DFT results

Task: estimate the GGA-PBEsol result for Mn2TiCrTa2 (C2/m).
Answer: electronic DOS in a window of about ±0.2 eV centered on the Fermi energy 1.075 states/eV per atom, spin polarisation near the Fermi level 20.44 %, G_VRH 78.91 GPa, E_Hill 212.2 GPa, maximum atom-resolved spin moment 0.492 Bohr magnetons and Poisson's ratio from the Hill-averaged bulk and shear moduli 0.344

Q: What does r²SCAN give for WHg2MgN4 (I-42m)?
A: The CBM effective mass is 0.37 mₑ.

Task: estimate the r²SCAN result for ordered Mg0.75Cd0.25O (P4/nmm).
Answer: formation energy from the elements -2.5 eV/atom

Task: estimate the SG4 result for SnZnTi2 (C2/m).
Answer: volume per atom 17 Å^3/atom

Task: estimate the r²SCAN result for RhAlF6 (R-3) (uniaxial strain ε = -1.5% along [1-100]).
Answer: a-axis lattice constant 4.796 Å, c 13.16 Å, mass per unit volume 4.601 g cm⁻³, average nearest-neighbour interatomic distance 1.828 Å, shortest bond length from F to its first coordination sphere 1.805 Å and largest F–ligand distance in the first coordination shell 1.982 Å

Q: What does r²SCAN give for B19 IrW ((001) biaxial strain, ε = -0.8%)?
A: The theoretical band-gap energy is 0.0 eV.

Task: estimate the MVS result for ordered Ba0.25Sr0.5Ca0.25O (Cmmm) ((001) biaxial strain, ε = -1.6%).
Answer: theoretical E_g^dir 3.361 eV

Task: estimate the MACE-MPA-0 (machine-learned potential) result for Ir2Hf (Cmmm).
Answer: bulk modulus 231 GPa

Q: What does HSE give for Ba2CaZn3O3S3 (R3) (-3% biaxial strain in the (0001) plane)?
A: The theoretical band-gap energy is 3.9 eV.

Task: estimate the rev-vdW-DF2 result for alpha-Ti (P63/mmc).
Answer: theoretical band-gap energy 0.0 eV
Experiment gives Ti (P63/mmc) a band gap of 0 eV (a metal, no gap).

Q: What does GGA-PBEsol give for BaSrY4O8 (F-43m)?
A: The bulk modulus is 114 GPa.

Task: estimate the N12 result for ThSe2Cl2 (C2/m) ((001) biaxial strain, ε = -1.5%).
Answer: theoretical band-gap energy 1.1 eV